Simulation summary

Calculations on Li8VO6 (lithium vanadium oxide) (R-3, no. 148) (+2% biaxial strain in the (0001) plane, other dimensions held) with SCAN yield a maximum site-projected spin moment of 1.030 μ_B.
Calculations on HfNbV2O8 (hafnium niobium vanadium oxide) (P2/m, no. 10) (+1.5% biaxial strain in the (001) plane) with DFT (LDA) yield a distance from Hf to its farthest first-shell neighbor of 2.076 Å and an out-of-plane strain normal to (001) of -2.074 %.
Calculations on LaIBr (P-6m2) with PBE+D3(BJ) (remark: doubtful) yield a DOS within ~0.4 eV of E_F of 0.880 states/eV per atom.
With DFT (r2SCAN), we obtain for HfPt3Si4 (hafnium platinum silicide) (Pm, no. 6) (+0.8% uniaxial strain along [100]) a cell volume per atom of 16.1 A^3/atom.
Calculations on Bi-IV (Cmce) (-0.75% biaxial strain in the (100) plane) with DFT (PBEsol) (remark: doubtful) yield an E_strained − E_unstrained of 1.114 meV atom⁻¹.
Experiment gives Ba2BiTaO6 (R-3) a band gap of 3.2 eV (film, 40 nm, optical absorption). Calculations on rhombohedral double perovskite Ba2BiTaO6 (-3% biaxial strain in the (0001) plane) with HSE06@PBE yield a calculated minimum direct energy gap of 3.765 eV.
In experiments on In0.5Ga0.5As (alloy, F-43m), the band gap is 0.75 eV. Calculations on CuAu-I ordered In0.5Ga0.5As (P-4m2, no. 115) with RPBE+D3 yield a calculated bandgap energy of 0.00 eV.
With PBE+U, we obtain for CuNbO3 (copper niobium oxide) (R3c, no. 161) (remark: doubtful: it includes the strain energy of another functional's geometry) a relative energy E_rel (reference: R-3c structure) of -5.54 meV atom⁻¹.
With PBE+U, we obtain for SrSm2MnO5 (strontium samarium manganese oxide) (P4/mbm, no. 127) a cell volume per atom of 14.1 A^3/atom.
Calculations on GaAl2B3P6 (P3m1) with DFT (PBEsol) (remark: doubtful: the gap is so narrow that the bands may be inverted) yield a harmonic average of the effective mass of holes over crystal directions of 0.370 m_e.
Calculations on SrFe2Ge2 (strontium iron germanide) (Pmmn, no. 59) with DFT (PBE) yield a calculated k-mesh bandgap (can be wider than the actual bandgap, values under 0.1 eV given as 0) of 0.00 eV.
Calculations on CuAu-ordered Ga2AsSb (P-4m2) (+2.4% biaxial strain in the (001) plane) with DFT (r2SCAN) (remark: without LO-TO splitting) yield a highest phonon wavenumber at q = 0 (without LO–TO splitting) of 235 1/cm.
With PBE+U, we obtain for Co4Ga2O7 (cobalt gallium oxide) (P6_3/mmc, no. 194) a unit cell dimension a of 3.254 Å and a cell parameter along the c axis of 33.00 Å.
With HSE06@PBE, we obtain for Al2PAs (P-4m2) (on the lattice of Ga2PAs) a calculated minimum direct energy gap of 2.124 eV.
With HSEsol, we obtain for LiICl2 (R-3m, no. 166) a calculated minimum direct energy gap of 3.170 eV.
With DFT (PBEsol), we obtain for the Ti-Nb-Mo-Al compound Ti2NbMoAl12 (Pmmm, no. 47) (-0.5% biaxial strain in the (100) plane) a unit cell dimension a of 3.815 Å, a b lattice parameter of 7.564 Å, a cell parameter along the c axis of 8.470 Å, a D_calc of 4.133 g/cm^3, a mean nearest-neighbour distance of 2.682 Å and a d_min(Ti–first shell) of 2.680 Å.